Computed values

With PBE+SOC, we obtain for zincblende ZnSe an electron band mass of 0.09 m_0. Measurements on it find an electron mass of 0.14 m_e (298 K).

With DFT-PBEsol, we obtain for TiAgAl2 [P-6m2] a heat of formation of -0.2 eV/atom.

With PET-OMat-S (machine-learned potential), we obtain for Cu2O [Pn-3m] (+1% uniaxial strain along [001]) (remark: without LO-TO splitting) a top zone-centre optical mode of 622 1/cm. Experimentally, unstrained Cu2O (cuprite, Pn-3m) has a highest zone-centre phonon of 605 cm⁻¹ (single crystal, infrared reflectance with Kramers-Kronig transformation).

With EAM (force field), we obtain for W3Ag [Pm-3m, cubic] a lowest zone-centre optic mode frequency (negative when imaginary) of 122.0 1/cm.